Formula, Symmetry, System, Theory, Remark, Result, measured
FrI6InLuRb, "F-43m, #216", -, r2SCAN, -, mean electronic relative permittivity 3.853; long-wavelength refractive index (mean over directions) 1.963; birefringence (extraordinary less ordinary index) 0.000, -
C2SiTi, "P3m1, #156", -, PBEsol, doubtful, mean electronic relative permittivity 14.05; mean lattice thermal conductivity at 300 K 89.33 W/(m K); lattice thermal conductivity across the c axis at 300 K 105.5 W/(m K); lattice thermal conductivity along the c axis at 300 K 56.89 W/(m K); mean lattice thermal conductivity at 300 K with a single isotope of each element 95.60 W/(m K); long-wavelength refractive index (mean over directions) 3.748, -
zinc thioaluminate, "P-42m, #111", -, r2SCAN, -, mean electronic relative permittivity 4.785; long-wavelength refractive index (mean over directions) 2.188; birefringence (extraordinary less ordinary index) 0.008, -
zinc selenide, "P42/mnm, #136", -, PBEsol, -, mean electronic relative permittivity 6.903; long-wavelength refractive index (mean over directions) 2.627; birefringence (extraordinary less ordinary index) 0.007, ZnSe (F-43m): refractive index 2.44 (at 2300 nm); ZnSe (phase not stated): electronic permittivity 5.9 (optical dielectric constant)
ClHTl, "I4/mmm, #139", -, r2SCAN, -, mean electronic relative permittivity 3.081; long-wavelength refractive index (mean over directions) 1.755, -
Ba3La2O9Y2, "R3, #146", -, r2SCAN, -, mean electronic relative permittivity 3.928; long-wavelength refractive index (mean over directions) 1.982; birefringence (extraordinary less ordinary index) 0.026, -
Al2GaIn2N5, "I-4m2, #119", -, PBEsol, doubtful, mean electronic relative permittivity 6.469; mean lattice thermal conductivity at 300 K 69.84 W/(m K); lattice thermal conductivity across the c axis at 300 K 86.68 W/(m K); mean lattice thermal conductivity at 300 K with a single isotope of each element 72.01 W/(m K); long-wavelength refractive index (mean over directions) 2.543, -
C3FLiO9Y2, "P-6m2, #187", -, PBEsol, -, mean electronic relative permittivity 3.236; long-wavelength refractive index (mean over directions) 1.799; birefringence (extraordinary less ordinary index) -0.207, -
InPSr, "P3m1, #156", -, PBEsol, doubtful, mean electronic relative permittivity 12.87; mean lattice thermal conductivity at 300 K 4.606 W/(m K); lattice thermal conductivity across the c axis at 300 K 5.030 W/(m K); lattice thermal conductivity along the c axis at 300 K 3.756 W/(m K); mean lattice thermal conductivity at 300 K with a single isotope of each element 4.618 W/(m K); long-wavelength refractive index (mean over directions) 3.587, -
BaBr4I4Sr3, "I4mm, #107", -, PBEsol, -, mean electronic relative permittivity 4.260; long-wavelength refractive index (mean over directions) 2.064; birefringence (extraordinary less ordinary index) 0.013, -
TeO3, R-3c, +2% uniaxial strain along [0001], PBEsol, doubtful, mean electronic relative permittivity 5.444; long-wavelength refractive index (mean over directions) 2.333, -
CdMgSe3TeZn2, "Cm, #8", +2.25% [010]/[001] shear strain, PBEsol, doubtful, mean electronic relative permittivity 7.128; long-wavelength refractive index (mean over directions) 2.670, -
Br3Cl3Cs2Zr, "P1, #1", -, PBEsol, -, mean electronic relative permittivity 3.425; long-wavelength refractive index (mean over directions) 1.851, -
wurtzite-stannite CdCu2S4Si, -, at a pressure of 2.5 GPa, PBEsol, doubtful, mean electronic relative permittivity 7.814; long-wavelength refractive index (mean over directions) 2.795, -
AgCuSc2Se4, "Cm, #8", at a pressure of 3 GPa, r2SCAN, doubtful, mean electronic relative permittivity 9.752; long-wavelength refractive index (mean over directions) 3.123, -
Ra3SrCa2Se3Te3, Cm, -, N12, -, mean electronic relative permittivity 5.895; long-wavelength refractive index (mean over directions) 2.428, -
BeCd2HgTe4, I-42m, -, PBEsol, doubtful, mean electronic relative permittivity 10.08; long-wavelength refractive index (mean over directions) 3.175, -
KTaO3, Pm-3m, +5.4% shear strain between [001] and [110], LDA, -, mean electronic relative permittivity 5.551; long-wavelength refractive index (mean over directions) 2.356, "unstrained KTaO3 (Pm-3m): electronic permittivity 4.3 (single crystal, infrared reflectivity); unstrained KTaO3 (cubic perovskite, Pm-3m): refractive index 2.24 (single crystal, paraelectric phase)"
CsH2RbTe2, "Pm, #6", keeping the CsRbH2Se2 lattice, PBEsol, -, mean electronic relative permittivity 4.042; long-wavelength refractive index (mean over directions) 2.010, -
AgAsNa2Se4, "I-4, #82", keeping the Na2AgAsS4 lattice, PBEsol, doubtful, mean electronic relative permittivity 10.75; long-wavelength refractive index (mean over directions) 3.279, -
AsK2O8PSr2, "Amm2, #38", keeping the Sr2Ag2AsPO8 lattice, r2SCAN+D3(BJ), -, mean electronic relative permittivity 2.723; long-wavelength refractive index (mean over directions) 1.650, -
AsAuCs2, "Cmcm, #63", at a pressure of 2 GPa, PBEsol, doubtful, mean electronic relative permittivity 8.450; long-wavelength refractive index (mean over directions) 2.907, -
Cs2I2ORb2, "I4/mmm, #139", -, r2SCAN+D3(BJ)-ATM, -, mean electronic relative permittivity 2.860; long-wavelength refractive index (mean over directions) 1.691, -
Cl4Li2Mg, "Cmmm, #65", -, PBEsol, -, mean electronic relative permittivity 2.955; long-wavelength refractive index (mean over directions) 1.719, -